Computed values

Q: What does PBE give for Re4MgO8 in R-3m (remark: doubtful: it includes the strain energy of another functional's geometry)?
A: The formation energy is -1.30 eV per atom.

Task: estimate the LDA result for AlGaO3 in R32 (+1% (0001) biaxial strain).
Answer: energy relative to the unstrained cell 3.038 meV/atom and mean in-plane stress, positive in tension 5.327 GPa

Q: What does PBEsol give for BeCe2As2Te in P-6m2 (at 3 GPa) (remark: doubtful)?
A: The density of states within about 0.2 eV of the Fermi level is 2.143 states/eV per atom and the spin polarisation near the Fermi level is 92.25 %.

Task: estimate the LAK result for rutile GeO2 in P42/mnm.
Answer: calculated band gap 2.45 eV
As measured, it has a band gap of 4.68 eV (rutile, 10 K, optical absorption).

Task: estimate the PBE result for BaC2 in I4/mmm (constrained to the SrC2 lattice) (remark: without LO-TO splitting).
Answer: highest zone-center phonon frequency 1914 cm⁻¹
As measured, unstrained BaC2 (I4/mmm) has a highest zone-centre phonon of 1833 cm⁻¹ (Raman).

Task: estimate the MACE-MPA-0 (machine-learned potential) result for Sn2MnSr in I4/mmm (remark: not the ground state).
Answer: volume 28.6 Å³ per atom

Task: estimate the MACE-MPA-0 (machine-learned potential) result for CuZn4 in C2/m.
Answer: volume 14.0 Å³ per atom

Q: What does PBE give for a sheet of InGaTe2 (remark: doubtful)?
A: The ionization potential is 5.36 eV.

Task: estimate the PBE+D3(BJ) result for MoWS4 in P-6m2 (+2% (0001) biaxial strain).
Answer: strain normal to the (0001) plane -0.648 %

Q: What does CHGNet 0.3.0 (machine-learned potential) give for Mg2SSe in P-4m2?
A: The bulk modulus is 51 GPa.

Task: estimate the PBE result for AlScLa2O6 in P4/mmm (constrained to the Y2ScAlO6 lattice).
Answer: mean distance to the nearest neighbour 2.052 Å and mean distance from the La site to its 12 nearest neighbours 2.741 Å

Task: estimate the r²SCAN result for Ga6AsSb5 in Cm (+1% (001) biaxial strain) (remark: doubtful: the gap is so narrow that the bands may be crossed or inverted).
Answer: calculated band gap 0.03 eV

Q: What does SevenNet-0 (machine-learned potential) give for Rh3Co in Cmmm (remark: doubtful: it relaxed to a cell whose proportions differ from the given one's by over 8%)?
A: The lowest optical phonon at the zone centre (negative if imaginary) is -77.09 cm⁻¹.

Q: What does GW (G0W0@PBE) give for Al2PAs in P3m1 (uniaxial [0001] strain of -1%)?
A: The calculated smallest direct gap is 2.709 eV.

Q: What does PBEsol give for AlLaO3 in Imma (-3% (001) biaxial strain)?
A: The mean electron effective mass is 0.63 electron masses.

Task: estimate the MACE-MPA-0 (machine-learned potential) result for HgCdBa2Te4 in Pmn21.
Answer: lowest optical phonon at the zone centre (negative if imaginary) 20.92 cm⁻¹